Calculated properties

PBE gives TaNb2Ru3 (space group P4/mmm, tetragonal) (-3.6% (100) biaxial strain, out-of-plane dimension fixed) a mean density of states in a window of roughly ±0.2 eV centred on E_F of 1.002 states/eV per atom, an E_strained − E_unstrained of 75.44 meV per atom and a mean biaxial stress (tension positive) of -22.16 GPa.
PBE gives Ga3AlO6 (space group R3, rhombohedral) (+1.5% isotropic strain within the (0001) plane) a cell length a of 5.076 Å, a c of 13.38 Å, a density of 5.543 g/cm³, an average distance from each atom to its closest neighbor of 1.944 Å, a shortest Al–neighbor distance in the first coordination shell of 1.915 Å and a longest Al bond length in the first coordination shell of 1.998 Å.
PET-OMAD-S (machine-learned potential) predicts that TaW (space group Cmmm) (+1.5% uniaxial strain along [100]) has an E_strained − E_unstrained of 1.906 meV per atom and a uniaxial stress (tension positive) of 2.496 GPa.
r²SCAN+rVV10 predicts that Pb3SeO6 (space group Cmcm) (at 1.5 GPa) has an electron effective mass of 0.52 m₀.
PBEsol predicts that ScCu2InO4 (space group C2/m, monoclinic) has a cell length a of 11.63 Å, a unit-cell edge length b of 3.247 Å, a c of 5.651 Å, a density of 5.534 g/cm³, an average distance from each atom to its closest neighbor of 1.909 Å and a β (conventional cell) of 99.50 degrees.
r2SCAN gives Sc3In2N5 (space group I4/mmm, tetragonal) (+2.25% uniaxial strain parallel to [001]) a direction-averaged hole mass m_h (harmonic mean) of 0.523 m₀.
PBEsol predicts that indium oxide (space group Pbcn, orthorhombic) has a calculated energy gap of 0.91 eV. Experimentally, In2O3 (bixbyite, Ia-3) has a band gap of 2.9 eV.
PBEsol gives Ag2PdSn (space group Pm) (+0.8% uniaxial strain along [100]) a volume of 17.3 Å³ per atom.
PBE predicts that CaBe2Ge2-type NdNi2As2 has a cell length a of 4.211 Å and a c of 9.464 Å. As measured, it has a = 4.047, c = 9.86 Å (diffraction).
PBE+D3(BJ) gives AlB2As3 (space group P-6m2, hexagonal) (P = 1 GPa) a cell length a of 3.376 Å, a c of 20.85 Å, a density of 4.412 g/cm³, an average distance from each atom to its closest neighbor of 2.090 Å, a shortest As–neighbor distance in the first coordination shell of 1.949 Å and a longest As bond length in the first coordination shell of 2.494 Å.
MACE-MPA-0 (machine-learned potential) gives niobium diantimonide (space group C2/m, monoclinic) a volume of 22.7 Å³ per atom. In the lab, it shows a volume of 22.25 Å³/atom (130 K, diffraction).
PBEsol predicts that In2AlAsBi2 (space group P3m1, trigonal) (P = 2 GPa) has a volume of 31.2 Å³ per atom.
HSE06@PBE predicts that Zn2SeTe (space group R3m, rhombohedral) (+3% uniaxial strain parallel to [0001]) has a calculated energy gap of 1.22 eV. When unstrained ZnSe0.5Te0.5 (alloy, F-43m) is measured, the band gap is 2.3 eV.
LDA gives SnGe3Si12 (space group R3m, rhombohedral) (+1.5% isotropic strain within the (0001) plane) an E_strained − E_unstrained of 5.667 meV per atom and a mean biaxial stress (tension positive) of 2.900 GPa.
LDA predicts that 1T-hafnium diselenide (space group P-3m1, trigonal) (-3% (0001) biaxial strain, out-of-plane dimension fixed) (remark: without LO-TO splitting) has a highest phonon wavenumber at q = 0 (without LO–TO splitting) of 233 cm⁻¹.
r2SCAN predicts that BaSrZr2O6 (space group Cmmm, orthorhombic) (remark: doubtful: it includes the strain energy of another functional's geometry) has a total-energy difference E − E_Amm2 of -3.32 meV per atom.